First-principles data

r2SCAN meta-GGA run on Cu2CaP2 (space group I4/mmm, tetragonal) (remark: without LO-TO splitting) finished: highest optical phonon frequency at Γ = 374 cm⁻¹
DFT (PBEsol) run on TaNa2SbO6 (space group Fm-3m, cubic), at p = 12 GPa (remark: without LO-TO splitting) finished: highest optical phonon frequency at Γ = 1030 cm⁻¹
PET-OMat-S (machine-learned potential) run on cubic perovskite strontium titanate, uniaxial [001] strain of +3% (remark: without LO-TO splitting) finished: highest optical phonon frequency at Γ = 509 cm⁻¹; vs lab value: unstrained SrTiO3 (cubic perovskite, Pm-3m): highest zone-centre phonon 546 cm⁻¹ (earlier experimental reports)
DFT (PBEsol) run on ordered Ge0.5Si0.5O2 (space group F-43m, cubic) (remark: without LO-TO splitting) finished: highest optical phonon frequency at Γ = 1142 cm⁻¹
DFT (PBEsol) run on SrZnAsF (space group P4/nmm) (remark: without LO-TO splitting) finished: highest optical phonon frequency at Γ = 292 cm⁻¹
PET-OMAD-S (machine-learned potential) run on AlCd3 (space group P4/mmm, tetragonal), lattice parameters set to Ga3Al values (remark: without LO-TO splitting) finished: highest optical phonon frequency at Γ = 270 cm⁻¹
PET-OMat-S (machine-learned potential) run on CuVOSe (space group Pmm2) (remark: doubtful: it relaxed to a cell whose proportions differ from the given one's by over 8%; without LO-TO splitting) finished: highest optical phonon frequency at Γ = 504 cm⁻¹
DFT-LDA run on half-Heusler CoNbSb (remark: without LO-TO splitting) finished: highest optical phonon frequency at Γ = 238 cm⁻¹
PET-OMAD-S (machine-learned potential) run on CsCl-type MgLa, -1% (110) biaxial strain (remark: without LO-TO splitting) finished: highest optical phonon frequency at Γ = 200 cm⁻¹
AM05 run on NaCl-type hafnium carbide, uniaxial [001] strain of +1% (remark: doubtful: the differences between the cells may be largely numerical noise or rounding; without LO-TO splitting) finished: highest optical phonon frequency at Γ = 468 cm⁻¹
PET-OMat-S (machine-learned potential) run on SnSb2Te4, sheet, +1.6% biaxial strain in its plane (remark: without LO-TO splitting) finished: highest optical phonon frequency at Γ = 151 cm⁻¹
DFT (PBEsol) run on ordered In0.5Ga0.5As0.5Sb0.5 (space group Pmm2, orthorhombic) (remark: without LO-TO splitting) finished: highest optical phonon frequency at Γ = 227 cm⁻¹
PET-MAD-S 1.6+D3(BJ) (machine-learned potential) run on O3-ScNaO2, uniaxial [0001] strain of +2.4% (remark: without LO-TO splitting) finished: highest optical phonon frequency at Γ = 532 cm⁻¹
SevenNet-l3i5 (machine-learned potential) run on NbTa2PS10 (space group Pmm2, orthorhombic) (remark: without LO-TO splitting) finished: highest optical phonon frequency at Γ = 391 cm⁻¹
PET-OMat-S (machine-learned potential) run on Al6Cu2Mo2Ta (space group Cm, monoclinic) (remark: without LO-TO splitting) finished: highest optical phonon frequency at Γ = 361 cm⁻¹
r²SCAN+D3(BJ)-ATM run on fluorite-type strontium chloride, -2% (001) biaxial strain (remark: without LO-TO splitting) finished: highest optical phonon frequency at Γ = 203 cm⁻¹